Calculated properties

Formula  Space group  Case  Theory  Remark  Calculated direct gap Eg,dir [eV]  experimental value
rhombohedral MgCdSn2O6  #146  +1% (0001) biaxial strain, out-of-plane dimension fixed  PBEsol  -  1.690  -
trigonal WMoSe2Te2  #156  -0.8% uniaxial deformation along [1-100]  GW (G₀W₀@PBE)  doubtful  1.651  -
seifertite (SiO2)  -  -  r2SCAN0  -  8.688  SiO2 (P42/mnm): optical gap 8.75 eV (single crystal, 290 K, optical absorption threshold)
HfSiO4  Cmmm  -  WC  -  1.779  -
Ti3SiO8  R-3  -  PBEsol  -  2.033  -
Li2HfMoO6  R3  +0.8% biaxial strain in the (0001) plane  PBEsol  -  3.210  -
tetragonal Cs2K3AgO2Te  #115  -  MS2  -  1.586  -
tetragonal WO3  #129  -3% isotropic strain within the (110) plane  GW (G₀W₀@PBE)  -  1.172  unstrained WO3 (P21/c): smallest direct gap 3.5 eV (direct optical gap, photoelectrochemical)
monoclinic Pb2Zn2SSe3  #6  -  LDA  -  0.906  -
LiTl2InF6  Fm-3m  +2% uniaxial strain along [001]  PBEsol  -  3.937  -
FeSi-type RuGe  -  +1.5% (001) biaxial strain, out-of-plane dimension fixed  PBE  doubtful: the gap is so narrow that the bands may be crossed or inverted  0.220  unstrained RuGe (B20 cubic, P213): band gap 0.15 eV (ceramic, electrical resistivity)
zinc-blende InP  F-43m  -  r²SCAN  -  1.017  band gap 1.34 eV (298 K)
trigonal ordered Sn0.5Ge0.5S2  #156  -  LDA  -  0.732  -
orthorhombic BaTiO3  -  under uniaxial strain of +3% in the [010] direction, other dimensions fixed  HSEsol  -  4.462  unstrained BaTiO3 (tetragonal, P4mm): smallest direct gap 3.05 eV (single crystal, 298 K, from k^2 extrapolation, optical absorption edge)
orthorhombic In2GaP3  #44  [010], [100] shear strain component = +3.38%  HSE06@PBE  -  1.575  -
Ge8Se3Te5  Cm  +1.5% biaxial strain in the (001) plane  rev-vdW-DF2  -  0.461  -
trigonal Hg2Zn2S3Se  #156  -  GW (G₀W₀@PBEsol)  -  0.741  -
3C-SiC  F-43m  -  GW (G₀W₀@PBE)  -  5.596  smallest direct gap 6.0 eV (3C, 298 K)
Cu2WS2Se2  Fmm2  at 2 GPa  HSEsol  -  1.976  -
rhombohedral InGaSeTe  #160  -  HSE06@PBE  -  0.241  -
Zn4SeTe3  I-42m  -  r²SCAN  -  1.702  -
B1 CsF  -  -  HSE06  -  7.502  -
Cs2SnPbCl6  P4/mmm  -  WC  -  1.059  -
orthorhombic Hf2SiGeO8  #47  -  HSE06@PBE  -  3.489  -
orthorhombic Mg5ZnS6  #65  -  r2SCANh  -  2.808  -
orthorhombic Sn2GeSiO8  #35  -  rSCAN  -  2.153  -
hexagonal GaP  -  +0.8% uniaxial deformation along [11-20]  PBE0@PBE  -  2.736  GaP (P63mc): band gap 2.19 eV (nanostructure, film, 10 K, photoluminescence excitation)
trigonal Sn2GeS3  #164  -  r²SCAN  doubtful: the gap is so narrow that the bands may be crossed or inverted  0.163  -
HfZrS4  P-3m1  -1.5% uniaxial strain along [1-100]  HSE06@PBE  -  2.530  -
β-Si3N4  P63/m  +2.4% uniaxial strain along [1-100]  HSE06@PBE  -  5.992  unstrained Si3N4 (cubic spinel, Fd-3m): band gap 4.8 eV (powder, soft X-ray absorption and emission spectroscopy)
tetragonal HfO2  #137  +1% isotropic strain within the (001) plane  GW (G₀W₀@LDA)  -  6.450  unstrained HfO2 (monoclinic, P21/c): smallest direct gap 5.61 eV (powder, 300 K, diffuse reflectance)
tetragonal LiAuCl2  #123  -  HSE06  -  1.986  -